{"compound": "MnS", "space_group": "R-3m", "system": "+1.6% strain along [0001], no Poisson relaxation", "method": "WC", "total magnetic moment per atom [μB per atom]": 0.00}
{"compound": "LiRu2CuO6", "space_group": "R32", "method": "MACE-MPA-0 (machine-learned potential)", "bulk modulus B [GPa]": 181}
{"compound": "1T-SnSe2", "space_group": "P-3m1", "system": "+4.5% shear strain between [1-100] and [11-20]", "method": "HSE06@PBE", "computed bandgap [eV]": 0.72, "experimental value": "unstrained SnSe2 (1T layered hexagonal (trigonal), P-3m1): band gap 1.21 eV (77.6 K, scanning tunneling spectroscopy)"}
{"compound": "CoVNb2O8", "space_group": "Cmm2", "method": "PBE+U", "total magnetic moment per atom [μB per atom]": 0.00}